Calculated properties

formula; space group; case; functional; volume [Å³ per atom]; observed
CuScSrTe3; No. 63; -; r2SCAN+rVV10; 27.5; -
Mg2Si3Yb3; No. 63; -; DFT (r2SCAN); 22.0; -
C5Ca2Co5Lu3; No. 77; -; DFT (r2SCAN); 14.8; -
NaO6ReSi; No. 2; -; DFT (r2SCAN); 15.0; -
C3Co2La3; No. 139; -; DFT (r2SCAN); 18.6; -
FeO; No. 14; -; r2SCAN+U; 12.6; FeO (R-3m): volume = 10.05 Å³/atom (10 K, diffraction)
AlCoO3; No. 14; non-spin-polarized; r2SCAN+U; 8.7; -
Al2FeIr4Mn; No. 123; -; DFT (r2SCAN); 13.6; -
NbPd2Se5Y; No. 25; -; r2SCAN+rVV10; 22.3; -
CuS4SbTi; No. 31; -; r2SCAN+rVV10; 20.0; -
CN4Zr2; No. 71; -; DFT (r2SCAN); 15.2; -
Ca3Mn4O12Sr; No. 26; -; DFT (r2SCAN); 10.4; -
N2WZr; No. 11; -; DFT (r2SCAN); 11.0; -
LaCuSiTe4; Ama2; no spin; r2SCAN+rVV10; 30.0; -
Fe2Ru4TiV; No. 123; -; DFT (r2SCAN); 13.5; -
BiLaMn; No. 11; -; r2SCAN+rVV10; 27.3; -
FeScSb2O6; P21/c; -; r2SCAN+U+rVV10; 14.0; -
Fe4IrSn3Ta2Ti; No. 119; -; DFT (r2SCAN); 16.0; -
O4PbTi; No. 7; -; r2SCAN+rVV10; 11.7; -
Cr2Si; P-3m1; -; DFT (r2SCAN); 12.0; -
Cd3O5Pr; No. 63; -; DFT (r2SCAN); 13.8; -
BiCu8; No. 147; -; DFT (r2SCAN); 14.3; -
Fe2LiRh4Sn3Ti2; No. 139; -; DFT (r2SCAN); 14.8; -
ScNbO3; Cmc21; -; DFT (r2SCAN); 11.5; -
Mn3Al2Si; C2/m; no spin; DFT (r2SCAN); 11.8; -
B2Fe2Th; No. 70; -; DFT (r2SCAN); 12.7; -
Sr3CuNbN4; P-1; no spin; DFT (r2SCAN); 18.9; -
Re2Si; No. 62; -; DFT (r2SCAN); 13.8; -
NiPd11Tl4H3; Pmmm; -; DFT (r2SCAN); 14.1; -
Pd2RuSnTe6; No. 10; -; r2SCAN+rVV10; 24.6; -
Li3Te2; No. 5; -; DFT (r2SCAN); 24.6; -
Nb2SiO5; C2/m; -; r2SCAN+rVV10; 11.2; -